C4H6Ag2F6O7S2 (P-1): theory against experiment

### Volume
| source | value | notes |
|---|---|---|
| r2SCAN+rVV10 | 11.11 Å³/atom | calculated |
| experiment | 11.77 Å³/atom | 173 K, diffraction |